How well do first-principles methods describe Cs5AsP4Se12 (P42/m)?

### Volume
| source | value | notes |
|---|---|---|
| r2SCAN+rVV10 | 32.83 Å³/atom | calculated |
| expt. | 32.66 Å³/atom | 100 K, diffraction |